Computed values

TcTlO4 (No. 88) | r²SCAN | change of the mean refractive index with pressure 69.83 10⁻³ per GPa | largest acousto-optic figure of merit for longitudinal sound 247.89 10⁻¹⁵ s³/kg | largest Brillouin figure n⁷p²/ρv 2148.5 10⁻⁹ m² s/kg
Ti2RhB2 (Cmmm) | a learned potential, which relaxed it where DFT didn't | volume, as a learned potential alone relaxes it 10.93 Å³ per atom | formation energy, as a learned potential alone relaxes it -0.909 eV per atom | energy above rivals, as a learned potential alone relaxes it 22 meV per atom
NbMoO6H (No. 7) | DD-r2SCANH with spin-orbit coupling | theoretical band gap 4.7 eV
SnClF (No. 62) | r²SCAN | formation energy -1.8 eV per atom
PdCaNaH6 (No. 216) | PBEsol with the coupling to phonons | Sommerfeld coefficient γ 4.72 mJ/(mol K²)
BiYF6 (No. 38) | r²SCAN | electronic permittivity 3.01 | lowest optical vibration at Γ 67 cm⁻¹ | highest vibration at Γ, with the longitudinal shift 466 cm⁻¹ | mean frequency of the polar vibrations 106 cm⁻¹
TaO2F (No. 123) | r2SCAN, of the electrons alone, at long wavelengths | birefringence 0.592 | refractive index 2.043
TlMgAc2 (No. 225) | GGA-PBE | formation energy -0.2 eV per atom
MoRa2O5 (No. 33) | G0W0 with spin-orbit coupling | theoretical band gap 4.6 eV
U2CsSe6 (No. 71) | r2SCAN+rVV10 (remark: the magnetic order is undecided) | largest atomic moment 2.01 μB | magnetisation 0.18 T | size of the spin polarisation at Fermi level 37 % | lead of parallel spins over the best other order 0.0 meV per magnetic atom
KSmTe2 (R-3m) | r²SCAN | electronic permittivity by r2SCAN 6.07
Ti2SeS2 (No. 2) | r²SCAN | density 4.25 g/cm³ | cohesive energy 5.09 eV/atom | states at Fermi level 0.461 per eV per atom
AuLiK4 (No. 129), NSP calculation | r²SCAN | volume 54 Å³ per atom
Hf2SeS5 (No. 6) | HSE06+D3 | theoretical band gap 1.4 eV
Rh2Ac (No. 227) | GGA-PBEsol | density 12.48 g/cm³ | states at Fermi level 0.43 per eV per atom
Pb3(CN2)S2 (C2/m), gap: HSE06, wavelength: 589, thickness: 500 | r2SCAN+rVV10 | theoretical Kane energy of the transition across the least direct gap 1.47 eV
β-Na2S2 (P63/mmc) | r²SCAN | net magnetic moment 0.0 μB per atom
BaSb2O6 (No. 162) | HSE06 | theoretical least direct gap 4.99 eV
BiAcO2Se (No. 8) | HSE06 | theoretical least direct gap 2.47 eV
AlFe4VTi2 (No. 123) | GGA-PBEsol | phonon-limited resistivity at 300 K along the best direction 18.31 μΩ cm | ratio of the highest to the lowest resistivity by direction 1.02 | phonon-limited resistivity at 77 K by Ziman's formula 1.58 μΩ cm | rise of the phonon-limited resistivity with temperature at 300 K 0.406 % per K | Drude lifetime of the electrons at 300 K 86.9 fs | plasma energy in PBEsol 1.75 eV
PtAu3Si (Cm) | r2SCAN, intrinsic part, bands filled at 300 K | spin Hall conductivity in r2SCAN 371 ħ/e S/cm | spin Hall conductivity in r2SCAN with the spin along its own flow 127 ħ/e S/cm
SnInSeCl (No. 63) | vdW-DF3-opt2 | volume 28 Å³ per atom
ThYLa6 (No. 123) | r²SCAN | largest atomic moment 0.58 μB
Mg2TiSiO6 (R-3) | HSE06 | static dielectric constant 14
HgMg2 (No. 141) | r²SCAN | density 6.65 g/cm³ | energy above competing phases 63 meV/atom | cohesive energy 1.46 eV/atom | states at Fermi level 0.34 per eV per atom
VTiLaO6 (No. 33) | r²SCAN | volume 12 Å³ per atom
Mg5Na4Se5Cl4 (No. 31), NSP calculation | r²SCAN | volume 26 Å³ per atom
alpha-BiF3 | the Bethe-Salpeter equation (on r2SCAN's bands) | binding energy of the lowest singlet exciton by the Bethe-Salpeter equation 0.405 eV | height of the first bright exciton above the lowest singlet 0.000 meV | total oscillator strength of the first bright exciton 21.45 per nm³ | best-polarised oscillator strength of the first bright exciton 21.5 per nm³ | height of the lowest singlet exciton above the lowest triplet 87.3 meV
ZnSO4 (I-4) | r²SCAN | volume 15 Å³ per atom [measured: ZnSO4 (Pnma): volume = 11.55 Å³/atom (diffraction)]
PbCaI4 (No. 51) | r²SCAN | holes' distance to the next band at their edge 0.66 eV | electrons' least distance to the next band, among the states near their edge 1.09 eV | holes' least distance to the next band, among the states near their edge 0.41 eV | mean hole mass within the layers in r2SCAN 0.95 mₑ
Cu3I4 (No. 215) | r2SCAN+D4 | net magnetic moment 0.0 μB per atom
TlI3 (No. 62) | r2SCAN+rVV10 | volume 39 Å³ per atom